{"formula": "NbAu₃SeTe₃", "sg": "R3m, #160", "xc": "LDA", "calculated smallest valence-to-conduction band gap at the same k-point [eV]": 1.147}
{"formula": "VZnAgO₄", "sg": "I-4, #82", "xc": "HISS", "calculated smallest valence-to-conduction band gap at the same k-point [eV]": 4.885, "G_H [GPa]": 18.33, "polycrystalline Young's modulus (Hill) [GPa]": 50.07, "C11 [GPa]": 82.52, "C12 [GPa]": 44.42, "C13 [GPa]": 55.85}
{"formula": "ordered K₀.₄Na₀.₆H", "sg": "C2/m, #12", "xc": "GW (G0W0 from r2SCAN)", "calculated smallest valence-to-conduction band gap at the same k-point [eV]": 5.921}
{"formula": "Pb₃SnF₄Br₄", "sg": "Cm, #8", "case": "under uniaxial strain of -1.6% in the [010] direction", "xc": "GW (G0W0 from r2SCAN)", "calculated smallest valence-to-conduction band gap at the same k-point [eV]": 3.736}
{"formula": "Ba3Sb2", "sg": "P-3m1", "case": "on the lattice of Ba3Bi2", "xc": "HSE", "calculated smallest valence-to-conduction band gap at the same k-point [eV]": 1.233}
{"formula": "LiSeSbS", "sg": "Pm, #6", "case": "under +1.5% shear between [001] and [010]", "xc": "HSEsol", "remark": "doubtful: the k-points may have missed a band edge, or a crossing of bands", "calculated smallest valence-to-conduction band gap at the same k-point [eV]": 0.194}
{"formula": "AlIn₂YN₄", "sg": "Pm, #6", "case": "lattice fixed to that of YGa₂AlN₄", "xc": "AM05", "calculated smallest valence-to-conduction band gap at the same k-point [eV]": 1.608}
{"formula": "Sr₄GeTe₅", "sg": "I4/mmm, #139", "case": "lattice fixed to that of Sr₄SnTe₅", "xc": "sX-LDA", "calculated smallest valence-to-conduction band gap at the same k-point [eV]": 1.475}
{"formula": "β-cristobalite silica", "sg": "I-42d, #122", "case": "biaxially strained by +1.6% in the (001) plane", "xc": "MS2", "calculated smallest valence-to-conduction band gap at the same k-point [eV]": 6.132, "measured": "unstrained SiO2 (P42/mnm): optical gap = 8.75 eV (single crystal, 290 K, optical absorption threshold)"}
{"formula": "Ga₂CuAgO₄", "sg": "P-6m2, #187", "xc": "r2SCANh", "calculated smallest valence-to-conduction band gap at the same k-point [eV]": 2.569}
{"formula": "CaAg2SnSe4", "sg": "I-4", "xc": "HSE", "calculated smallest valence-to-conduction band gap at the same k-point [eV]": 1.595}
{"formula": "GaAlIn₂S₄", "sg": "P1, #1", "case": "lattice fixed to that of In₂AlGaSe₄", "xc": "HSE", "calculated smallest valence-to-conduction band gap at the same k-point [eV]": 1.998}
{"formula": "Au₂RbKCs₂P₂", "sg": "Pm, #6", "case": "at 8 gigapascals", "xc": "GW (G0W0 from r2SCAN)", "calculated smallest valence-to-conduction band gap at the same k-point [eV]": 1.367}
{"formula": "Ti₂N₂O", "sg": "I4/mmm, #139", "case": "lattice fixed to that of Zr₂N₂O", "xc": "LDA", "calculated smallest valence-to-conduction band gap at the same k-point [eV]": 1.005}
{"formula": "K₄H₂ClBr", "sg": "P2/m, #10", "case": "biaxially strained by +3% in the (001) plane", "xc": "WC", "calculated smallest valence-to-conduction band gap at the same k-point [eV]": 3.501}
{"formula": "PbLi₂GeS₄", "sg": "I-42m, #121", "case": "under uniaxial strain of +1.2% in the [001] direction", "xc": "HSE", "calculated smallest valence-to-conduction band gap at the same k-point [eV]": 3.066}
{"formula": "Sr3Sc2Cu2O5S2", "sg": "I4/mmm", "xc": "DD-PBE0", "calculated smallest valence-to-conduction band gap at the same k-point [eV]": 3.315, "measured": "optical gap = 3.1 eV (at an unstated temperature)"}
{"formula": "ordered ZnS₀.₅Se₀.₅", "sg": "P3m1, #156", "case": "under uniaxial strain of +1.5% in the [0001] direction", "xc": "GLLB-SC", "calculated smallest valence-to-conduction band gap at the same k-point [eV]": 2.552}
{"formula": "β-tellurium trioxide", "case": "-3% biaxial strain parallel to (0001), zero out-of-plane strain", "xc": "SOGGA11-X", "calculated smallest valence-to-conduction band gap at the same k-point [eV]": 5.668, "E_strain [meV/atom]": 17.58, "mean in-plane stress σ_∥ (positive = tensile) [GPa]": -8.210}
{"formula": "Ga₄InPAs₄", "sg": "R3m, #160", "case": "biaxially strained by -0.75% in the (0001) plane", "xc": "GGA-PBEsol", "remark": "doubtful: the gap is so narrow that the bands may be crossed or inverted", "calculated smallest valence-to-conduction band gap at the same k-point [eV]": 0.070}
{"formula": "Al₃InP₂As₂", "sg": "Pmm2, #25", "xc": "RS-DDH", "calculated smallest valence-to-conduction band gap at the same k-point [eV]": 2.063}
{"formula": "SO₂ (sulfur dioxide)", "sg": "P2₁2₁2₁, #19", "case": "at 4 gigapascals", "xc": "B3LYP", "calculated smallest valence-to-conduction band gap at the same k-point [eV]": 4.276}
{"formula": "Ga2SiS", "sg": "I-42d", "xc": "GGA-PBEsol", "calculated smallest valence-to-conduction band gap at the same k-point [eV]": 1.271}
{"formula": "BiLuO₄", "sg": "P2/c, #13", "xc": "HSE", "calculated smallest valence-to-conduction band gap at the same k-point [eV]": 2.079, "hole eff. mass (directional harmonic avg.) [mₑ]": 1.973}
{"formula": "In2Al3PAs4", "sg": "I-4m2", "case": "at 8 GPa", "xc": "CAM-B3LYP", "calculated smallest valence-to-conduction band gap at the same k-point [eV]": 4.650}
{"formula": "Ba₆S₅Te", "sg": "C2/m, #12", "case": "under +6.75% shear between [001] and [010]", "xc": "RS-DDH+SOC", "calculated smallest valence-to-conduction band gap at the same k-point [eV]": 3.252}
{"formula": "B₂PAs", "sg": "P-4m2, #115", "case": "under uniaxial strain of -3.6% in the [100] direction", "xc": "GGA-PBEsol", "calculated smallest valence-to-conduction band gap at the same k-point [eV]": 0.774}
{"formula": "wolframite indium niobate", "case": "under +1.5% shear between [100] and [010]", "xc": "GGA-PBEsol", "calculated smallest valence-to-conduction band gap at the same k-point [eV]": 3.408}
{"formula": "Sc2GaN3", "sg": "C2/m", "case": "on the lattice of Sc2InN3", "xc": "r²SCAN", "calculated smallest valence-to-conduction band gap at the same k-point [eV]": 1.480}
{"formula": "RbCsSb₂F₈", "sg": "C2, #5", "xc": "HSE", "calculated smallest valence-to-conduction band gap at the same k-point [eV]": 5.679}
{"formula": "Zn₂Cd₃SSe₄", "sg": "R3m, #160", "xc": "HSE", "calculated smallest valence-to-conduction band gap at the same k-point [eV]": 1.649, "hole eff. mass (directional harmonic avg.) [mₑ]": 0.371}
{"formula": "PbSrTe₂", "sg": "R-3m, #166", "case": "lattice fixed to that of SrCaTe₂", "xc": "GLLB-SC", "calculated smallest valence-to-conduction band gap at the same k-point [eV]": 2.721}